formula, space group, case, measured, theory, ionization potential [eV]
sphalerite-type cadmium telluride, -, "(110) facet, 11.3 Å slab", ionisation energy = 5.8 eV ((110) face), revPBE+D3, 5.10
monoclinic ZrSnS4, "P2/m, No. 10", "2D sheet, 2 ML", -, HSE06, 7.18
anatase titanium dioxide, -, "(110) facet, 8.0 Å slab", "TiO2 (anatase, I41/amd): ionisation energy = 7.3 eV (valence band maximum relative to vacuum)", PBEsol, 6.96
monoclinic MgGeO3 (magnesium metagermanate), "C2/m, No. 12", "(001) facet, 6.2 Å slab", -, LDA, 7.23
rhombohedral ordered Mg0.5Zn0.5O, "R-3m, No. 166", "(11-20) facet, 9.1 Å slab", -, PBE, 4.87
hexagonal Si3As3N, "P63/m, No. 176", "(0001) facet, 5.7 Å slab", -, HSE06@PBE, 5.74
ZnGa2S4, I-42m, "(101) surface, 4.6 Å film", -, HSE06+D4, 7.06
Hf3S4Se2, Cm, "sheet, 2 layers", -, LDA, 6.01
SnO2, P3221, "(0001) surface, 10.4 Å film", "SnO2 (rutile, P42/mnm): ionisation energy = 8.5 eV", MS2, 7.54
Cs2Se3, Cmc21, "(100) surface, 12.2 Å film", -, PBEsol, 4.39
CuPt-ordered InGaSb2, R3m, "(11-20) surface, 6.7 Å film", -, PBEsol, 4.62
rhombohedral GeBi2Te4, "R-3m, No. 166", "2D sheet, 2 ML", -, r²SCAN+rVV10, 5.01